DFT results

Zn<sub>3</sub>PbTe<sub>4</sub> (P-43m, #215) by TM → volume 32 Å^3/atom
Bi2Rh (C2/m) by r2SCAN → volume 25 Å^3/atom [expt.: Bi2Rh (P21/c): volume 24.14 Å³/atom (diffraction)]
Sn<sub>3</sub>CdRh<sub>2</sub> (Fmmm, #69) by mBEEF → volume 21 Å^3/atom
BiTl<sub>3</sub>Se<sub>4</sub> (I4/mmm, #139) by HSEsol → volume 27 Å^3/atom
AgAuTa (P4/nmm, #129) by EAM (force field) → volume 17 Å^3/atom
RbSnInCl6 (P312) by HSE06 → volume 35 Å^3/atom
YSAt (P2<sub>1</sub>/m, #11) by r2SCAN → volume 38 Å^3/atom
LiCuLa<sub>2</sub>Si<sub>2</sub> (Amm2, #38) by BEEF-vdW → volume 22 Å^3/atom
HgCdZn<sub>2</sub>S<sub>3</sub>Se (Pm, #6) by SevenNet-l3i5 (machine-learned potential) → volume 24 Å^3/atom
ReAuO<sub>4</sub> (I-4, #82) by PBEsol → volume 20 Å^3/atom
Al<sub>3</sub>Cu<sub>3</sub>NbTa (P4mm, #99), +3% biaxial strain in the (001) plane by r2SCAN+D3(BJ)-ATM → volume 15 Å^3/atom
MgMnCo2 (P4/mmm), -0.75% biaxial strain in the (001) plane by PET-OMat-S (machine-learned potential) → volume 12 Å^3/atom